How well do first-principles methods describe Lu2(CN2)3 (R32)?

Volume. Calculations give 14.98 Å³/atom with r²SCAN+rVV10, 14.73 Å³/atom with PET-OMAD-S (machine-learned potential), 15.38 Å³/atom with HSE06, 15.16 Å³/atom with r2SCAN, 15.13 Å³/atom with r²SCAN+SOC, 15.29 Å³/atom with PET-MAD-S 1.6 (machine-learned potential), 14.92 Å³/atom with SCAN+rVV10, 15.01 Å³/atom with r²SCAN+D3, 15.38 Å³/atom with HSE12s, 15.22 Å³/atom with AM05, 15.01 Å³/atom with PBEsol, 15.55 Å³/atom with PBE and 14.67 Å³/atom with TPSSh. In the lab it is 15.16 Å³/atom (293 K, diffraction).

Lattice constant a. Calculations give 6.277 Å with HSE06 and 6.222 Å with r2SCAN. Experiment gives 6.273 Å (293 K, diffraction).

Lattice constant c. Calculations give 14.88 Å with HSE06 and 14.92 Å with r2SCAN. In the lab it is 14.681 Å (293 K, diffraction).